Computed values

We ran isotropic Eliashberg theory in PBEsol on YScB₄ (space group Pmmm, orthorhombic) and found that its isotropic Eliashberg Tc is 0.3 K.

When ScNb₂AlC₂ (space group P6₃/mmc, hexagonal) is calculated with r²SCAN, the mean atomic volume is 14.0 Å^3/atom.

We ran Boltzmann equation in PET-MAD (on a structure that the potential relaxed and DFT didn't) on AuInS₂ (space group R3̄m, rhombohedral) (temperature: 300) and found that its Tr(κL)/3 at 300 K (BTE, ML interatomic potential) is 6.90 W/m-K, its lattice contribution to the thermal conductivity at 300 K, maximum over all directions (Boltzmann transport, machine-learnt potential) is 11.00 W/m-K, its lattice thermal conductivity along the least conductive direction at 300 K (BTE, machine-learned potential) is 4.80 W/m-K, its max/min LTC anisotropy at 300 K (MLIP-BTE) is 2.31, its average lattice thermal conductivity without isotope scattering at 300 K from the Boltzmann transport equation with a machine-learned interatomic potential is 6.90 W/m-K and its mean relative phonon linewidth at 300 K (BTE, machine-learning potential) is 2.0 %.

When LiSrAs (space group P6̄m2, hexagonal) is calculated with r2SCAN, of the electrons alone, at long wavelengths, the refractive index n is 2.753 and the linear birefringence is 0.271.

When Li₂NiO₃ (space group C2/m, monoclinic) is calculated with r2SCAN+U, the r2SCAN+U BTE mean phonon thermal conductivity at 300 K neglecting phonon-isotope scattering is 12.63 W/m-K.

When CuRhBr₄ (space group P2/m, monoclinic) is calculated with r2SCAN+rVV10, the E_form is -0.43 eV/atom.

We ran r2SCAN, static, by perturbation theory on NaBiTi₂O₆ (space group Pc, monoclinic) and found that its static second-harmonic d coefficient for like polarizations in the most favorable direction is 25.51 pm/V and its static powder SHG coefficient is 13.89 pm/V.

We ran a learned potential, on a structure that the potential relaxed and DFT didn't on HfGaSi (space group Cmcm, orthorhombic) and found that its mean atomic volume of the structure optimised with a machine-learned potential and not with DFT is 16.87 Å^3/atom, its MLFF formation energy E_form of the MLFF-optimised structure without DFT re-optimisation is -0.546 eV/atom and its ML-potential decomposition energy (negative if stable, structure relaxed by the potential and not by DFT) is 41 meV/atom.

When Cu₃NbTeSe₃ (space group R3m, rhombohedral) is calculated with r²SCAN, the magnetic moment per atom is 0.00 Bohr magnetons per atom.

Experimentally, Eu2MgSi2O7 (P-421m) has a saturation moment per atom of 1.1 μB (powder, M(H) up to 9 T at 1.8 K). When Eu2MgSi2O7 (space group P-421m) is calculated with r²SCAN (remark: the magnetic order is undecided), the largest local moment is 6.78 Bohr magnetons, the magnetic polarization J is 0.99 T and the magnetic energy difference ΔE = E_other − EFM (lowest-energy other order) is 1 meV per magnetic atom.

When Ag₄(PO₄)I (space group P2₁/m, monoclinic) is calculated with r²SCAN, the average effective mass of the heavier carrier is 1.50 m0.

When LiSrN (space group P4₂/mmc, tetragonal) is calculated with r2SCAN+rVV10, the theoretical density is 3.37 g/cc, the E_hull (compound itself excluded from the hull) is -16 meV/atom and the atomization energy per atom is 3.43 eV/atom.